| compound | space group | case | functional | remark | result | measured |
|---|---|---|---|---|---|---|
| Zr2TaNb5S12 | P1 | - | r²SCAN | - | ΔHf -1.33 eV per atom | - |
| WGe2 | P6222 | at the lattice parameters of CrGe2 | HSE | - | lowest zone-centre optic mode frequency (negative when imaginary) 132.8 cm-1 | - |
| Ti3S4Se2 | Cm | - | r2SCAN+rVV10 | - | V/N 20.3 Å³ per atom | - |
| Ta2WCN2 | Amm2 | - | PET-MAD-S 1.6 (machine-learned potential) | - | arithmetic mean of the Voigt and Reuss shear moduli 206.3 GPa; VRH Young's modulus 498.7 GPa; ν (Hill average) 0.209; polycrystalline longitudinal sound velocity 6.084 km s⁻¹; polycrystalline shear wave velocity 3.690 km s⁻¹; Debye temperature from elastic wave velocities 550.9 K | - |
| quartz-type AlAsO4 | - | - | DFT-LDA | - | V/N 12.8 Å³ per atom | volume = 13.61 Å³/atom (173 K, diffraction) |
| Pd3Zn | Pm-3m | under biaxial strain of +0.75% in the (001) plane | WC | - | lowest zone-centre optic mode frequency (negative when imaginary) 129.3 cm-1 | - |
| BaGa2 | I41/amd | - | PBEsol+SOC | - | calculated electronic band gap 0.00 eV | - |
| AlTe | R-3m | under biaxial strain of +0.75% in the (0001) plane | PET-OMat-S+D3(BJ) (machine-learned potential) | - | strain-induced change in total energy 0.886 meV atom⁻¹; mean biaxial stress (tension positive) 0.612 GPa | - |
| KNaC2N2 | Pmc21 | - | r²SCAN | - | mass per unit volume 0.998 g/cc; average nearest-neighbor distance 1.645 angstrom; cell length a 4.536 angstrom; lattice parameter b 8.568 angstrom; unit-cell edge length c 9.775 angstrom; average distance d_avg from K to the 4 nearest atoms 2.820 angstrom | - |
| Ti2CN | Cmc21 | - | GGA-PBEsol | doubtful | intrinsic resistivity at 300 K 94.8 micro-ohm cm | - |
| Y2ZrN3 | P-3m1 | - | r2SCAN+D3(BJ) | - | density of states N(E) averaged over approximately EF ± 0.2 eV 0.182 states/eV per atom | - |
| RbGeH2 | C2 | - | MACE-MPA-0 (machine-learned potential) | - | arithmetic mean of the Voigt and Reuss shear moduli 3.84 GPa; VRH Young's modulus 10.34 GPa; ν (Hill average) 0.346; polycrystalline longitudinal sound velocity 2.431 km s⁻¹; polycrystalline shear wave velocity 1.179 km s⁻¹; Debye temperature from elastic wave velocities 136.7 K | - |
| NbAg3 | P4/nmm | - | r²SCAN | - | mass per unit volume 9.742 g/cc; average nearest-neighbor distance 2.814 angstrom; cell length a 3.423 angstrom | - |
| Ca2MgNBi | P4/mmm | - | PET-OMAD-S (machine-learned potential) | doubtful: the cell and its end members may not have kept one structure | energy relative to the composition-weighted average of Ca3NBi and Mg3NBi in their Pm-3m forms -5.033 meV atom⁻¹ | - |
| Nb3B2 | P4/mbm | - | r²SCAN | - | density of states N(E) averaged over approximately EF ± 0.2 eV 0.268 states/eV per atom | - |
| TaNbMoRh | F-43m | - | GGA-PBEsol | - | lowest zone-centre optic mode frequency (negative when imaginary) 148.5 cm-1; λe-ph 0.925; mean free path of electrons at room temperature 2.626 nm | - |
| RbCd4P2As | R-3m | - | HSE | - | calculated smallest valence-to-conduction band gap at the same k-point 0.488 eV | - |
| 2H delafossite YCuO2 | - | - | LAK | - | calculated smallest valence-to-conduction band gap at the same k-point 3.087 eV | - |
| fluorite-type PtSn2 | Fm-3m | - | rev-vdW-DF2 | - | ΔHf -0.32 eV per atom | - |
| Zr5TiSn2 | I4/mmm | - | r²SCAN | - | cell length a 6.232 angstrom; unit-cell edge length c 8.902 angstrom; mass per unit volume 7.123 g/cc; average nearest-neighbor distance 3.116 angstrom; shortest bond length from Zr to its first coordination sphere 3.116 angstrom; distance from Zr to its farthest first-shell neighbor 3.132 angstrom | - |
| LaNiGe2Sn | I4mm | at the lattice parameters of LaPtGe2Sn | r2SCAN+rVV10 | - | density of states N(E) averaged over approximately EF ± 0.2 eV 0.276 states/eV per atom | - |
| MgCd2ZnO4 | Amm2 | - | PET-OMat-S (machine-learned potential) | - | incompressibility 105 GPa | - |
| K2PbSe2O8 | R-3m | - | HSE06+BSE | - | binding energy Eb of the lowest-energy direct exciton 1.553 eV; spectral position of the lowest-energy bright exciton 4.111 eV; n_BSE(589 nm) 1.935 | - |
| Mg3BiClI2 | Pm | - | r²SCAN | - | mass per unit volume 3.638 g/cc; average nearest-neighbor distance 2.678 angstrom; cell length a 7.318 angstrom; lattice parameter b 4.631 angstrom; unit-cell edge length c 7.694 angstrom; conventional unit cell angle β 90.28 degrees | - |